Computed values

* tetragonal PdRb$_{5}$O$_{2}$Te (P4/mmm): r2SCAN+rVV10 bulk modulus K 24 GPa
* pyrochlore Re$_{2}$Cd$_{2}$O$_{7}$: r²SCAN atomic volume 12.2 A^3/atom; vs measured: volume = 12.13 Å³/atom (diffraction)
* (101) orthorhombic UBiCsO$_{6}$ surface (Imma): r²SCAN ionization energy 5.11 eV
* triclinic ZrBiYPbO$_{6}$ (P$\bar{1}$): r2SCAN+rVV10 net spin moment 0.00 μB/atom
* TiSiO4 (Cmmm): r²SCAN net spin moment 0.00 μB/atom
* monoclinic InCs$_{2}$AsTe (C2/m): r2SCAN+rVV10 theoretical density 4.56 g/cm³, cohesive energy (E$_{coh}$) 2.80 eV/atom
* Li2TiO3 (C2/c): HSE enthalpy of formation -2.75 eV/atom; vs measured: Li2TiO3 (A): formation enthalpy = -1670.7 kJ/mol, or -2.8859 eV/atom (298 K)
* Gd3Y13O24 (P1): derived from displacements and Berry phases for the dielectric response (r2SCAN) mean infrared-active phonon frequency 308 1/cm
* rhombohedral GeMoN$_{4}$ (R3m): G0W0 from r2SCAN (with r2SCAN's spin-orbit coupling added) calculated min. direct gap (G0W0, incl. SOC) 2.03 eV, calculated ΔE$_{g}$ (direct minus fundamental, SOC-corrected G0W0) 0.19 eV
* cubic FeMn$_{2}$Si (F$\bar{4}$3m): r²SCAN bulk modulus K 136 GPa
* orthorhombic Ti$_{6}$NiSr$_{18}$Si$_{2}$O$_{36}$ (Fmmm): r²SCAN net spin moment 0.00 μB/atom
* monoclinic Nb$_{2}$SrO$_{6}$ (P2$_{1}$/c): r2SCANh (remark: without LO-TO splitting) highest-frequency Γ mode without LO–TO splitting 908 1/cm
* orthorhombic RuMg$_{2}$H$_{4}$ (Cmcm): HSE calculated energy gap 1.64 eV
* tetragonal K2ZnGeS4 (#121): HSE atomic volume 23.8 A^3/atom
* rhombohedral Al$_{2}$Ca$_{3}$C$_{2}$O$_{2}$ (R$\bar{3}$m): HSE net spin moment 0.00 μB/atom
* MgCoAl4 (Pmma): r²SCAN net spin moment 0.00 μB/atom
* (10$\bar{1}$2) hexagonal Mg$_{9}$Si$_{5}$ surface (P6$_{3}$/m): r²SCAN E$_{vac}$ − E$_{F}$ 4.17 eV
* (511) cubic CdO$_{2}$ surface: GGA-PBEsol (remark: may be polar) surface energy σ 0.70 J/m^2
* La2MnHfO6 (P21/c), temperature: 300: Boltzmann equation in the hybrid HSE06 (remark: without scattering by spins) HSE06-BTE ⟨κ$_{l}$⟩ at 300 K 2.69 W/(m·K), κ$_{L}$ along the lowest-κ direction at 300 K (HSE06, BTE) 2.51 W/(m·K), max/min LTC anisotropy at 300 K (DFT-HSE06 + BTE) 1.19
* MgZnS2 (P-4m2): DD-r2SCANH with spin-orbit coupling calculated energy gap 4.66 eV
* LiIn3GaP3TeS (C2): r2SCAN+rVV10 phonon thermal conductivity κ$_{ph}$ in the direction where it is highest, from the Boltzmann equation with r2SCAN at 300 K 11.18 W/(m·K)
* rhombohedral Hf$_{31}$C$_{16}$N$_{16}$ (R3m): r²SCAN theoretical density 12.83 g/cm³, formation energy with respect to competing phases 46 meV atom⁻¹, cohesive energy (E$_{coh}$) 7.79 eV/atom, DOS at E$_{F}$ 0.18 per eV per atom
* tetragonal AlIn$_{2}$As$_{3}$ (I$\bar{4}$m2): HSEsol enthalpy of formation -0.42 eV/atom
* orthorhombic Bi$_{2}$SnCs$_{5}$P (Pnma): r2SCAN+rVV10 theoretical density 5.03 g/cm³, formation energy with respect to competing phases 26 meV atom⁻¹, cohesive energy (E$_{coh}$) 2.30 eV/atom
* orthorhombic Al$_{2}$ScLuO$_{6}$ (Pmc2$_{1}$): r2SCANh enthalpy of formation -3.61 eV/atom
* orthorhombic Ga$_{2}$InN$_{3}$ (Cmc2$_{1}$): r2SCANh, of the electrons alone, at long wavelengths refractive index anisotropy (Δn) 0.028, refr. index 2.393
* trigonal In$_{2}$Te (P$\bar{3}$m1): r2SCAN+rVV10 enthalpy of formation -0.27 eV/atom; vs measured: In2Te (phase not stated): formation enthalpy = -0.275 eV/atom (298 K)
* ZnBeS2 (I-42d): r²SCAN atomic volume 16.8 A^3/atom
* tetragonal Cu$_{6}$AsSe (P4mm): r2SCAN+D4 theoretical density 7.56 g/cm³, formation energy with respect to competing phases 112 meV atom⁻¹, DOS at E$_{F}$ 0.43 per eV per atom
* (11$\bar{2}$0) hexagonal SnCuTi surface (P6$_{3}$mc): r2SCAN+rVV10 E$_{vac}$ − E$_{F}$ 4.48 eV
* rock-salt SnAs (Fm-3m): r2SCAN+rVV10 net spin moment 0.00 μB/atom
* cubic RuLiO$_{2}$ (Fd$\bar{3}$m): SCAN atomic volume 9.1 A^3/atom